Computed values

At the DFT-r2SCAN level, CaSnBi2O8 [Cmm2] shows a calculated density of 7.111 g cm⁻³ and an average nearest-neighbor distance ⟨dNN⟩ of 2.102 Å.

At the DFT-PBEsol level, HgAlSbSe [R3m] shows a calculated density of 6.136 g cm⁻³, an average nearest-neighbor distance ⟨dNN⟩ of 2.549 Å, a length of lattice vector a of 4.360 Å, a lattice constant c of 21.12 Å and an average of the 4 shortest interatomic distances from the Hg site of 2.729 Å.

At the DFT-r2SCAN level, V3CuN [Pm-3m] shows a calculated density of 6.583 g cm⁻³, an average nearest-neighbor distance ⟨dNN⟩ of 2.097 Å, a length of lattice vector a of 3.873 Å and an average of the 2 shortest interatomic distances from the V site of 1.937 Å.

At the DFT-PBEsol level, RbLi2LaCl6 (rubidium lithium lanthanum chloride) [R-3, rhombohedral] shows a calculated density of 2.496 g cm⁻³, an average nearest-neighbor distance ⟨dNN⟩ of 2.639 Å, a length of lattice vector a of 6.665 Å, a lattice constant c of 23.40 Å and an average of the 6 shortest interatomic distances from the La site of 2.762 Å.

According to DFT-r2SCAN, TaNb2MoC4 [P-1] (P-1 order) has a calculated density of 9.612 g cm⁻³, an average nearest-neighbor distance ⟨dNN⟩ of 2.179 Å, a length of lattice vector a of 5.444 Å, a lattice constant b of 6.282 Å and a lattice constant c of 6.299 Å.

According to r2SCAN+D3(BJ), C2H2N2Se [Pnma] has a calculated density of 2.083 g cm⁻³, an average nearest-neighbor distance ⟨dNN⟩ of 1.213 Å, a length of lattice vector a of 10.05 Å, a lattice constant b of 6.470 Å, a lattice constant c of 6.524 Å and a mean first-shell distance ⟨R⟩ for the Se site of 1.810 Å.

According to r2SCAN+D3(BJ), SnHBr3 [P63, hexagonal] has a calculated density of 3.736 g cm⁻³, an average nearest-neighbor distance ⟨dNN⟩ of 2.160 Å, a length of lattice vector a of 7.706 Å, a lattice constant c of 6.213 Å and a mean first-shell distance ⟨R⟩ for the Sn site of 1.690 Å.

At the DFT-r2SCAN level, Hf2Zr6ON [P4/mmm, tetragonal] (P4/mmm-ordered, unlike-pair fraction 67%) shows a calculated density of 8.276 g cm⁻³ and an average nearest-neighbor distance ⟨dNN⟩ of 2.448 Å.

At the r2SCAN+rVV10 level, NiPS3 (nickel phosphorus trisulfide) [C2/m, monoclinic] shows a calculated density of 3.343 g cm⁻³, an average nearest-neighbor distance ⟨dNN⟩ of 2.112 Å, a length of lattice vector a of 5.799 Å, a lattice constant b of 10.05 Å, a lattice constant c of 6.625 Å and an angle between the a and c axes of the conventional cell of 107.0 °. Experimentally, it has a = 5.81 Å (on the paper's own axes).

According to DFT-r2SCAN, WTiPt2 intermetallic [Cmmm, orthorhombic] has a calculated density of 16.96 g cm⁻³, an average nearest-neighbor distance ⟨dNN⟩ of 2.745 Å, a length of lattice vector a of 5.490 Å, a lattice constant b of 8.059 Å, a lattice constant c of 2.753 Å and an average of the 12 shortest interatomic distances from the Ti site of 2.783 Å.

According to DFT-HSE06, Zn2CdSe3 [Cmc21] has a calculated density of 5.324 g cm⁻³, an average nearest-neighbor distance ⟨dNN⟩ of 2.501 Å, a length of lattice vector a of 12.39 Å, a lattice constant b of 7.159 Å, a lattice constant c of 6.751 Å and an average of the 4 shortest interatomic distances from the Se site of 2.534 Å.

According to DFT-PBEsol, NiAl2 [Fm-3m] has a calculated density of 4.173 g cm⁻³, an average nearest-neighbor distance ⟨dNN⟩ of 2.442 Å, a length of lattice vector a of 5.639 Å and an average of the 8 shortest interatomic distances from the Ni site of 2.442 Å.

According to DFT-PBEsol, Cu4PtAl5 intermetallic [P4/mmm, tetragonal] has a calculated density of 7.290 g cm⁻³, an average nearest-neighbor distance ⟨dNN⟩ of 2.582 Å, a length of lattice vector a of 3.100 Å, a lattice constant c of 13.85 Å and an average of the 8 shortest interatomic distances from the Pt site of 2.626 Å.

At the DFT-PBEsol level, MnTa2Se4 [C2/m] shows a calculated density of 9.034 g cm⁻³, an average nearest-neighbor distance ⟨dNN⟩ of 2.578 Å, a length of lattice vector a of 13.82 Å, a lattice constant b of 3.462 Å, a lattice constant c of 6.266 Å and an angle between the a and c axes of the conventional cell of 116.0 °.

According to DFT-r2SCAN, TiSn4C5 (titanium tin carbide) [P3m1, trigonal] has a calculated density of 6.251 g cm⁻³, an average nearest-neighbor distance ⟨dNN⟩ of 2.137 Å, a length of lattice vector a of 3.533 Å, a lattice constant c of 14.32 Å and an average of the 4 shortest interatomic distances from the Ti site of 2.090 Å.

According to DFT-PBEsol, β′-TiNi2Al has a calculated density of 6.454 g cm⁻³, an average nearest-neighbor distance ⟨dNN⟩ of 2.523 Å, a length of lattice vector a of 5.827 Å and an average of the 8 shortest interatomic distances from the Ni site of 2.523 Å. Measurements on it find a density of 6.38 g/cm³ (DO3) and a = 5.85 Å (L2_1 (Heusler)).